Calculated properties

W3Se2Te4 (P-6m2), -1% biaxial strain in the (0001) plane by r2SCAN+rVV10 → cell parameter a 3.423 Å, length of lattice vector c 21.66 Å, crystal density 9.218 g cm⁻³, mean distance to the closest neighbouring atom 2.658 Å, d_min(Se–first shell) 2.560 Å, distance from selenium to the furthest atom in its first coordination sphere 2.560 Å
CaCdOS (P63mc, #186) by DD-RSH-CAM → theoretical band gap 3.46 eV
K2ZrF6 (P-62m, #189) by PBEsol → V/N 13.7 Å³/atom [experiment: K2ZrF6 (Cmcm): volume 14.46 Å³/atom (diffraction)]
hexagonal VSi2, -1% strain applied along the [0001] axis by PET-OMat-S (machine-learned potential) → V/N 12.7 Å³/atom [experiment: unstrained VSi2 (P6422): volume 12.82 Å³/atom (diffraction)]
LaCoGe (P4/nmm, #129), AFM stacking of FM (110) layers by PBEsol → crystal density 7.560 g cm⁻³, mean distance to the closest neighbouring atom 2.598 Å
Sr2RuCuZn6 (C2/m, #12), (001) in-plane biaxial strain of +2% by r2SCAN → electronic density of states near the Fermi level (within about 0.2 eV) 0.396 states/eV per atom, strain energy per atom 3.575 meV/atom, mean in-plane stress σ∥ (positive = tensile) 1.308 GPa
Ni2W2S3Se5 (P3m1, #156), at the lattice parameters of Sn2W2S3Se5 by r2SCAN+rVV10 → electronic density of states near the Fermi level (within about 0.4 eV) 0.456 states/eV per atom
GeSeS (P-4m2, #115) by HSE06+D3(BJ) → theoretical band gap 0.94 eV
TaCr2C (Cmmm, #65) by PBEsol → lowest zone-center optical phonon frequency (negative if imaginary) 136.3 cm⁻¹
Ca2Cu2CoO2S2 (I4/mmm, #139), at the lattice parameters of Sr2Cu2CoO2S2 by r2SCAN (remark: doubtful: the average over energy may be far from the value at the Fermi level itself, and can even change the other way) → electronic density of states near the Fermi level (within about 0.2 eV) 0.264 states/eV per atom
Mg2AgAu3Zn10 (Cm, #8) by PBEsol → electronic density of states near the Fermi level (within about 0.4 eV) 0.267 states/eV per atom
AuHg4 (I4/m) by r2SCAN → V/N 24.3 Å³/atom
Co4NiCu (P-6) by HSE06 → theoretical band gap 0.00 eV
Na2PtS2 (Immm, #71) by optPBE-vdW (remark: without LO-TO splitting) → ω_max(Γ) 336 cm⁻¹
Li2O (Pnma) by HSE06+BSE → median optical excitation energy 7.774 eV
ZnSe (I4/m, #87) by HSE06 → theoretical lowest direct bandgap 2.379 eV [experiment: ZnSe (zincblende, F-43m): band gap 2.67 eV]
MnFe2Ni5 (Cmmm, #65) by MEAM (force field) → G_Hill 70.01 GPa, Young's modulus (Voigt–Reuss–Hill average) 185.7 GPa, polycrystalline Poisson's ratio ν (Hill average) 0.326, aggregate compressional wave velocity VP 5.697 km s⁻¹, transverse elastic wave velocity in the polycrystal 2.893 km s⁻¹, Debye temperature from elastic constants 428.7 K
Sr3Fe3Si2NbO14 (P321), spins 120° order by HSE06 → theoretical band gap 4.26 eV
Fe2Si8As3P5 (P1, #1), P1 site ordering, fraction of unlike pairs = 42% by r2SCAN → V/N 16.6 Å³/atom
Ba2CaMoO6 (I4/m, #87) by AM05 (remark: doubtful: it includes the strain energy of another functional's geometry) → formation enthalpy -2.80 eV atom⁻¹
Sn4Cd2S3Te3 (P2/m, #10) by SevenNet-l3i5 (machine-learned potential) → formation enthalpy -0.31 eV atom⁻¹
Li2GaMnSe4 (P2/m) by PET-OMat-S (machine-learned potential) → lowest zone-center optical phonon frequency (negative if imaginary) 29.86 cm⁻¹
Y3CoAl3Si2 (P-62m, #189) by SevenNet-0 (machine-learned potential) → lowest zone-center optical phonon frequency (negative if imaginary) 88.74 cm⁻¹
Cd2MgS3 (I4/mmm) by HSE06 → theoretical band gap 1.59 eV